1. YAl5N6 in P-3m1, no. 164, keeping the YGa5N6 lattice: PBEsol calculated smallest direct gap 1.487 eV
2. SnSi7C8 in P3m1: HSE06@PBE calculated smallest direct gap 3.508 eV
3. ordered GeZr0.5Ti0.5O3 in P4/mmm, no. 123, at 6 GPa: PBE calculated smallest direct gap 1.556 eV
4. ordered AlSe0.625S0.375 in P3m1, no. 156: PBE+D3(BJ) calculated smallest direct gap 2.306 eV
5. 2H-tungsten disulfide in P63/mmc, no. 194: optB88-vdW calculated smallest direct gap 1.782 eV [measured: smallest direct gap 1.98 eV (300 K, A exciton transition energy, exciton binding not added)]
6. lanthanum yttrium oxide in P-3m1, no. 164, (0001) biaxial strain, ε∥ = +3%, ε⊥ = 0: PBE0@PBE calculated smallest direct gap 6.441 eV
7. rutile germanium dioxide in P42/mnm, no. 136, biaxial ε∥ = -1.2%, (001) plane: GW (G0W0@PBE) calculated smallest direct gap 3.803 eV [measured: unstrained GeO2 (rutile, P42/mnm): band gap 4.68 eV (10 K, optical absorption)]
8. Cs2LiBiBr6 in Fm-3m, no. 225, +1% axial strain in the [111] direction: PBE0@PBE calculated smallest direct gap 4.821 eV